First-principles data

Task: estimate the PBEsol result for Al5PAsSb3 [Imm2] (at 1 GPa).
Answer: lowest optical phonon at the zone centre (negative if imaginary) 50.48 cm⁻¹

Q: What does RS-DDH give for orthorhombic YAuOS [Cmme, No. 67]?
A: The calculated band gap is 1.19 eV.

Q: What does LDA give for tetragonal ScNi$_{2}$Ge$_{2}$ [I4/mmm, No. 139] (remark: doubtful: it includes the strain energy of another functional's geometry)?
A: The energy of formation is -0.62 eV/atom.

Task: estimate the PBEsol result for monoclinic Cs$_{2}$NaInI$_{4}$ [P2/m, No. 10] (under biaxial strain of +3% in the (001) plane).
Answer: volume 46.2 Å³/atom

Q: What does PET-OMat-S+D3(BJ) (machine-learned potential) give for Ga2TeS [P-3m1] (+4.5% shear strain between [1-100] and [0001])?
A: The energy relative to the unstrained cell is 1.046 meV/atom and the shear stress is 0.219 GPa.

Task: estimate the WC result for trigonal HfNb$_{3}$CN$_{3}$ [P3m1, No. 156] (at the lattice parameters of HfZr$_{3}$CN$_{3}$).
Answer: density of states within about 0.2 eV of the Fermi level 0.387 states/eV per atom

Q: What does r²SCAN give for tetragonal AlAs [P4$_{2}$/mnm, No. 136] (remark: without LO-TO splitting)?
A: The top optical phonon is 379 cm-1.
When AlAs (zinc blende, F-43m) is measured, the highest zone-centre phonon is 363 cm⁻¹ (Raman).

Q: What does MACE-MPA-0 (machine-learned potential) give for rhombohedral Ag$_{2}$SnTeO$_{6}$ [R3, No. 146] (remark: without LO-TO splitting)?
A: The top optical phonon is 591 cm-1.

Task: estimate the HSE06 result for rhombohedral Ta$_{2}$Mo$_{3}$Ni [R$\bar{3}$m, No. 166] (at the lattice parameters of Ta$_{2}$V$_{3}$Ni).
Answer: density of states within about 0.2 eV of the Fermi level 0.861 states/eV per atom

Task: estimate the r²SCAN+D3(BJ)-ATM result for orthorhombic Sc$_{3}$VO$_{4}$Br$_{4}$ [Fmm2, No. 42] (1.5 GPa).
Answer: net moment 0.17 μB/atom

Q: What does PBEsol give for hexagonal Ta$_{3}$V$_{2}$N$_{5}$ [P$\bar{6}$m2, No. 187]?
A: The bulk modulus is 353 GPa.

Q: What does PBEsol give for monoclinic Rb$_{2}$LiIrI$_{2}$Br$_{4}$ [C2/m, No. 12]?
A: The static permittivity is 8.9.

Task: estimate the r²SCAN result for trigonal Pb$_{2}$ZnSe$_{2}$Te [P$\bar{3}$m1, No. 164] (at the lattice parameters of Pb$_{2}$CdSe$_{2}$Te) (remark: without LO-TO splitting).
Answer: top optical phonon 142 cm-1

Task: estimate the r²SCAN+SOC result for monoclinic BaSrAu$_{4}$Ag$_{2}$Zn$_{4}$ [C2/m, No. 12] (3 GPa).
Answer: density of states within about 0.4 eV of the Fermi level 0.324 states/eV per atom

Q: What does r²SCAN give for trigonal ZrGe$_{2}$O$_{6}$ [P$\bar{3}$1m, No. 162]?
A: The lattice constant a is 4.879 Å, the lattice constant c is 4.580 Å, the density is 5.848 g/cm³ and the mean distance to the nearest neighbour is 1.918 Å.

Task: estimate the N12 result for monoclinic La$_{2}$YCu$_{3}$O$_{6}$ [C2/m, No. 12] (remark: doubtful).
Answer: mean electron mass 1.13 m_e

Q: What does PBEsol give for rhombohedral Sr$_{2}$AuAs [R3m, No. 160]?
A: The bulk modulus is 32 GPa.

Task: estimate the PET-OMat-S (machine-learned potential) result for tetragonal Ni$_{6}$GeAs [P4/mmm, No. 123].
Answer: elastic constant C44 88.02 GPa, Poisson's ratio (Hill average) 0.313, longitudinal speed of sound in a polycrystal 5.611 km/s, transverse speed of sound in a polycrystal 2.927 km/s and elastic Debye temperature 432.9 K

Task: estimate the HSE06 result for triclinic WNbZrSnS$_{8}$ [P$\bar{1}$, No. 2].
Answer: elastic Debye temperature 294.8 K

Task: estimate the PBEsol result for hexagonal W$_{3}$Ru$_{5}$ [P$\bar{6}$m2, No. 187].
Answer: lowest optical phonon at the zone centre (negative if imaginary) 52.33 cm⁻¹, resistivity from phonons at 300 K (in the basal plane) 17.43 μΩ cm, resistivity from phonons at 300 K (along c) 33.35 μΩ cm, electron-phonon coupling constant λ 0.708 and electrons' mean free path at 300 K 3.972 nm

Q: What does r²SCAN give for Cs$_{2}$NaFeCl$_{6}$ double perovskite [Fm$\bar{3}$m, No. 225] (sheared by +2.25% between the [001] and [110] axes)?
A: The lowest optical phonon at the zone centre (negative if imaginary) is 50.70 cm⁻¹.

Task: estimate the HSE06 result for cubic Nb$_{4}$Rh$_{4}$BiSb$_{3}$ [P$\bar{4}$3m, No. 215].
Answer: energy of formation -0.49 eV/atom

Q: What does rVV10 give for hexagonal WTiS$_{2}$Se$_{2}$ [P$\bar{6}$m2, No. 187] (at the lattice parameters of WNbS$_{2}$Se$_{2}$)?
A: The density of states within about 0.2 eV of the Fermi level is 0.194 states/eV per atom.

Q: What does r²SCAN give for orthorhombic InGa$_{2}$Al$_{3}$P$_{6}$ [Pmm2, No. 25]?
A: The mean electron mass is 0.35 m_e.